First-principles data

Formula; Space group; Case; Functional; Remark; Result; lab value
BaMg₃TiN₄; Cm; Ti antisite on the Mg site (Ti_Mg), 2a position with (x, y, z) = (0.65, 0, 0.83); r2SCAN with HSE06 band edges; -; emission width at 300 K (hole capture at charge +1) 0.42 eV; -
WGe₂; I4/mmm; (001) slab, Ge-terminated, with W beneath; r²SCAN; -; tensile surface stress averaged over directions 2.5 N/m; -
Ca₃Rh₄Al₁₂; P6₃/mmc; (0001) slab, terminated by 3 Al, with Rh₄Al₂ beneath and, on the other side, Ca₃Al₄-terminated, with 3 Al beneath; r²SCAN; -; "mean surface energy 1.47 J/m²; mean tensile surface stress averaged over directions 1.1 N/m"; -
Mg₂InTaO₆; R3; (11-20) slab, O-terminated, with 2 O beneath and, on the other side, terminated by 2 O, with O beneath; r²SCAN; -; "mean surface energy 1.58 J/m²; filled surface states above valence top 0.82 eV; empty surface states below conduction bottom 0.43 eV; mean tensile surface stress averaged over directions 1.0 N/m"; -
wurtzite AlN; -; Pᵢ migration, singly negative; HSE06; this method missed its lab check; migration barrier (in all three dimensions) 1.44 eV; -
InSb₂Se; C2/m; -; HSE06; -; theoretical layer band gap 1.21 eV; -
KTlO2; R-3m; Sn on Tl's site; DD-RSH-CAM; further charges may be stable; "transition level above valence band (+1/0) 2.97 eV; transition level below conduction band (+1/0) 0.03 eV"; -
Ti₀.₅Zr₀.₅B₂; P6/mmm; disordered solid solution; r²SCAN; -; "mixing energy 43.7 meV/atom; interaction parameter 0.525 eV per shared site; density 5.34 g/cm³; volume above Vegard's law 0.9 %"; -
chalcopyrite MgSnSb₂; -; Sn antisite on the Sb site (Sn_Sb); r2SCAN+rVV10 with HSE06 band edges; -; "zero phonon line (electron capture at charge 0) 0.64 eV; relaxation energy (electron capture at charge 0) 0.13 eV; mean phonon energy (electron capture at charge 0) 21 meV; lower bound on the Huang Rhys factor (electron capture at charge 0) 6.3; classical barrier to nonradiative capture (electron capture at charge 0) 0.48 eV; emission peak if radiative (electron capture at charge 0) 0.51 eV"; -
FeB-type EuCu; -; (101) slab, Eu-terminated, with Eu and Cu beneath; r²SCAN; -; surface energy 0.72 J/m²; -
LuNbO₄; P2/c; self-trapped hole (STH); r²SCAN; -; "trapping energy 0.40 eV; level above valence band 1.68 eV; distortion energy 1.28 eV"; -
LaCu₀.₃₇₅Ga₀.₆₂₅O₃; R-3c; disordered solid solution; r²SCAN; The cell didn't keep the structure that is given, since the atoms of one kind of site moved 0.19 Å together, so its values are those of a distorted form; "mean sizes of spin moments in atomic spheres (Cu) 0.88 μB; mean sizes of spin moments in atomic spheres (O) 0.06 μB"; -
SmPdP; P63/mmc; (10-12) surface, ending in PdP over 2 Sm; r²SCAN; -; work function 3.31 eV; -
Ge₀.₄₈₆Sr₀.₅₁₄Te; Fm-3m; disordered solid solution; r2SCAN+rVV10; -; "mean nearest neighbour distances (Ge–Te) 3.15 Å; mean nearest neighbour distances (Sr–Te) 3.29 Å"; -
ferroelectric orthorhombic ZrO₂; -; Fe interstitial (Feᵢ), growth conditions giving the lowest defect formation energy; r2SCAN with HSE06 band edges; further charges may be stable; formation energy with Fermi level at valence band top (charge -2) 14.02 eV; -
ordered GaSb₀.₁₂₅As₀.₈₇₅; F-43m; H interstitial (Hᵢ); DD-RSH-CAM; -; "transition level above valence band (+1/-1) 0.80 eV; transition level below conduction band (+1/-1) 0.22 eV"; -
SnWO4; P213; (201) surface, ending in O over O, Sn (out of SnO), O (out of SnO) and SnW; r²SCAN; -; "filled surface states above valence top 0.11 eV; empty surface states below conduction bottom 0.27 eV; tensile surface stress averaged over directions 0.1 N/m"; -
LaMg₂NbN₄; Pmn2₁; substitutional Ti on the Nb site (Ti_Nb); r2SCAN with HSE06 band edges; -; emission width at 300 K (electron capture at charge 0) 0.38 eV; -
Hf(SO₄)₂·4H₂O; Fddd; -; r2SCAN+rVV10; -; volume 8.8 Å³ per atom; volume = 8.96 Å³/atom (100 K, diffraction)
GeS2; I-42d; interstitial H; HSE06; -; "transition level above valence band (+1/-1) 2.30 eV; transition level below conduction band (+1/-1) 1.40 eV"; -
monoclinic CuF₂; -; (110) slab, terminated by half a plane of F, with half a plane of Cu, half a plane of F and Cu beneath, from the bulk band edges; HSE06; -; electron affinity 4.28 eV; -
Sc₂GeS; R-3m; (10-14) slab, Sc₂GeS-terminated, with Sc₂GeS beneath; r²SCAN; -; tensile surface stress averaged over directions 1.8 N/m; -
HgZnTe2; P-4m2; Te on Hg's site; HSE06; -; "transition level above valence band (+2/+1) 0.09 eV; transition level below conduction band (+2/+1) 0.88 eV; transition level above valence band (+1/0) 0.22 eV; transition level below conduction band (+1/0) 0.74 eV"; -
MgCd2Se2S; Cmc21; S vacancy; HSE06; further charges may be stable; "transition level above valence band (+2/0) 1.31 eV; transition level below conduction band (+2/0) 1.15 eV"; -
VH2; I4/mmm; (101) surface, ending in H over V; r²SCAN; -; moment within spheres of topmost atoms (V) 1.68 μB; -
BaMnB₂O₅; P2₁/c; (001) slab, Mn-terminated, with O beneath, from the bulk band edges; r2SCAN+U; -; electron affinity 1.43 eV; -
KTP-type KSnO(PO₄); -; O vacancy (V_O), 4a position with (x, y, z) = (0.24, 0.54, 0.68); r2SCAN with HSE06 band edges; -; emission width at 300 K (electron capture at charge +2) 0.76 eV; -
InTaF₆; Fm-3m; (110) slab, terminated by 2 F, with InTaF₂ beneath; r²SCAN; -; surface energy 0.07 J/m²; -
HgInAsSe; R3m; substitutional La on the Hg site (La_Hg), growth conditions giving the lowest defect formation energy; r2SCAN+rVV10 with HSE06 band edges; -; "formation energy with Fermi level at valence band top (charge +1) 1.25 eV; formation energy with Fermi level at valence band top (charge 0) 1.45 eV"; -
CaO₂; Pna2₁; (100) slab, O-terminated, with Ca beneath, from the bulk band edges; HSE06; -; ionization potential 5.35 eV; -
Ag₂W₂O₇; P-1; substitutional Sr on the Ag site (Sr_Ag), 2i Wyckoff site with reduced coordinates (0.22, 0.83, 0.54); HSE06; further charges may be stable; "transition level above valence band (+1/0) 2.79 eV; transition level below conduction band (+1/0) 0.07 eV"; -
ordered PbZr₀.₄Ti₀.₆O₃; Pmm2; (010) slab, terminated by half a plane of PbO, with ZrO₂, PbO and TiO₂ beneath, from the bulk band edges; r²SCAN; -; ionization potential 5.70 eV; -